Calculated properties

1. N₂OZr₂ in C2/m, +3% biaxial strain in the (100) plane: r2SCAN meta-GGA (remark: doubtful) elastic strain energy 20.82 meV per atom
2. GaIr₄Ni₃ in I4/mmm: r2SCAN meta-GGA mean density of states in a window of roughly ±0.2 eV centred on E_F 1.080 states/eV per atom
3. Co₃Si₄W in R3: PET-OMat-S (machine-learned potential) ΔH_f -0.36 eV per atom
4. CuGaTe₄Zn₂ in I-42m: HSE06 hybrid DFT calculated bandgap energy 1.68 eV
5. LiPbRhZr in F-43m: HSE06 hybrid DFT V/N 17.1 A^3/atom
6. Ti2Sb2TeSe in Imm2, at 0.5 GPa: r2SCAN+rVV10 calculated bandgap energy 0.00 eV
7. Al₄Ga₃NP₆ in R3m: PET-MAD-S 1.6 (machine-learned potential) ΔH_f -0.55 eV per atom
8. ordered Ga₂CS₀.₅Se₀.₅ in I-4, on the lattice of Al4C2SSe: r2SCAN meta-GGA B_0 129 GPa
9. Au₃NaTe₄Ti in P-43m: HSE06 hybrid DFT calculated bandgap energy 1.42 eV
10. Fe₂RhZr₃ in P4/mmm: DFT (PBEsol) ΔH_f -0.42 eV per atom
11. C₁₃H₆F₄O₄Te in P2₁2₁2₁: DD-RSH-CAM calculated bandgap energy 4.62 eV
12. CuNi₄Rh₅ in P4/mmm: DFT (PBEsol) V/N 12.1 A^3/atom
13. C₄H₃P₃ in Pc: rVV10 calculated bandgap energy 1.55 eV
14. Co₃V in P6₃/mmc, -3% biaxial strain in the (10-10) plane, other dimensions held: DFT (PBEsol) mean density of states in a window of roughly ±0.4 eV centred on E_F 0.912 states/eV per atom, elastic strain energy 43.13 meV per atom, average in-plane stress (σ_xx + σ_yy)/2 (tensile > 0) -23.93 GPa
15. LaLi₂Ni in Cmcm, on the lattice of Mg2LaNi: r2SCAN meta-GGA mean NN distance 2.749 angstrom, mean distance d_avg of the 12 nearest atoms from the Li site 3.153 angstrom
16. TaCo2Al in Fm-3m, +2% biaxial strain in the (110) plane, other dimensions held: DFT (PBEsol) orbital moment of the most magnetic element 0.056 μ_B, average in-plane stress (σ_xx + σ_yy)/2 (tensile > 0) 9.322 GPa
17. RaSrSTe in P21/m, Pm order with 50% unlike pairs: HSE06 hybrid DFT calculated bandgap energy 2.46 eV
18. CGaV₂ in P6₃/mmc, +0.5% uniaxial strain along [1-100]: DFT (PBEsol) V/N 11.6 A^3/atom
19. Ge₄Ni₄Ti₃ in Immm: DFT-LDA (remark: doubtful: the average over energy may be far from the value at the Fermi level itself, and can even change the other way) mean density of states in a window of roughly ±0.4 eV centred on E_F 0.618 states/eV per atom
20. AgInSe₂ in R-3m, on the lattice of AgBiSe2: r2SCAN meta-GGA mean density of states in a window of roughly ±0.2 eV centred on E_F 0.192 states/eV per atom, average Fermi velocity 3.195 10⁵ m/s
21. ordered Ba₀.₅Sr₀.₅PbTe₂ in P2/m: RS-DDH calculated bandgap energy 2.06 eV
22. In₂Nb₃Zn in P4/mmm: r2SCAN meta-GGA elastic constant C44 93.34 GPa, isotropic Poisson ratio (VRH) 0.311, longitudinal sound velocity v_l (polycrystalline) 5.107 km s⁻¹, polycrystalline transverse sound velocity 2.672 km s⁻¹, θ_D from elastic constants 338.4 K
23. ordered Mg₀.₇₅Zn₀.₂₅O in Pmmm: DFT (PBEsol) static dielectric constant 12.7
24. BiNa₂Rb in Cmcm: DFT (PBEsol) ΔH_f -0.36 eV per atom
25. F₆NaRe in Fm-3m: SevenNet-0 (machine-learned potential) frequency of the lowest Γ-point optical mode (negative values denote imaginary frequencies) 27.93 cm⁻¹
26. C₁₂H₁₂Br₄CuN₂ in P-1, +0.8% biaxial strain in the (100) plane: rVV10 V/N 12.3 A^3/atom [observed: unstrained C12H12Br4CuN2 (P-1): volume = 12.62 Å³/atom (120 K, diffraction)]
27. Ag₁₂In₃Sn in P4/mmm: vdW-DF mean density of states in a window of roughly ±0.4 eV centred on E_F 0.320 states/eV per atom
28. AgAs₂AuEu₂ in P-6m2: HSE06 hybrid DFT calculated bandgap energy 0.00 eV
29. CaO₆SeTi in P312, on the lattice of CaGeSeO6: DD-PBE0 calculated bandgap energy 4.56 eV
30. CoPt3Al12 in P4/mmm: DFT (PBEsol) V/N 14.4 A^3/atom
31. Nb4P5 in I4/m, +1% biaxial strain in the (001) plane: GAM V/N 16.2 A^3/atom
32. PtS₆Sn₂ in C2/m: PET-OMat-S+D3(BJ) (machine-learned potential) B_0 42 GPa